First-principles data

| compound | space group | method | remark | bulk elastic modulus [GPa] | experiment |
|---|---|---|---|---|---|
| aluminium antimonide (AlSb) | No. 216 | GGA-PBE | - | 50 | bulk modulus 58.2 GPa (zincblende) |
| TaNbP2 | No. 8 | PET-OMat-S (machine-learned potential) | - | 197 | - |
| NaCl-type potassium hydride | - | PBEsol+D3 | - | 14 | bulk modulus 15.6 GPa (powder, high-pressure X-ray diffraction) |
| Fe3Ni5 | No. 38 | EAM (force field) | - | 139 | - |
| Fe2CoNi | No. 47 | EAM (force field) | - | 140 | - |
| Ti2GeO6 | No. 5 | rigid-ion Morse (force field) | doubtful | 89 | - |
| In2GeSiO7 | No. 8 | MACE-MPA-0 (machine-learned potential) | - | 129 | - |
| Hf2TaC3 | P-3m1 | SevenNet-l3i5 (machine-learned potential) | - | 266 | - |